1. Li2GaAlO4 (C2221), +1% biaxial strain in the (001) plane: DFT (PBE) electron effective mass m* 0.45 m₀
2. Ge3Si (P-3m1): AM05 formation energy from the elements 0.0 eV/atom
3. Sn4C3Ge (P3m1), biaxially strained by -2.4% in the (11-20) plane: rev-vdW-DF2 DOS near EF (about ±0.2 eV) 0.193 states/eV per atom, E(ε) − E(0) 11.38 meV/atom, half-trace of the in-plane stress tensor (compression negative) -3.895 GPa
4. CoCd2 (Fddd): PET-OMat-S (machine-learned potential) volume per atom 18 Å3/atom
5. Er2CuAl3 (R-3m): DFT-LDA net magnetic moment μ 0.8 μB per atom
6. MnCoPd3Ni3 (P-4m2): PET-OMat-S (machine-learned potential) elastic stiffness coefficient c44 94.96 GPa, Poisson's ratio from the Hill-averaged bulk and shear moduli 0.305, isotropic aggregate VP 5.031 km s⁻¹, isotropic aggregate VS 2.664 km s⁻¹, elastic Debye temperature θD 377.6 K
7. GeBi2Te4, 2D form, +2% equibiaxial in-plane strain: HSE06 hybrid DFT (remark: doubtful: the step to a band edge, which was taken from another method's bands, may not hold here) ionization energy 5.0 eV
8. Al2NiCu (Fm-3m): MACE-MPA-0 (machine-learned potential) lowest Γ-point phonon frequency excluding acoustic modes (imaginary reported as negative) 129.8 cm^-1
9. wurtzite indium nitride, -0.5% uniaxial deformation along [0001]: DFT (PBEsol) volume per atom 15 Å3/atom; vs experimental value: unstrained InN (P63mc): volume = 15.39 Å³/atom (diffraction)
10. VSe (vanadium monoselenide) (P63mc): DFT (PBE) (remark: doubtful: it includes the strain energy of another functional's geometry) energy relative to the rock-salt phase 59.13 meV/atom
11. WMo3O8 (Pmm2): DFT-LDA reciprocal of the direction-averaged inverse hole effective mass 0.466 m₀
12. BaCaOSe (P4/mmm): GLLB-SC electron effective mass m* 0.44 m₀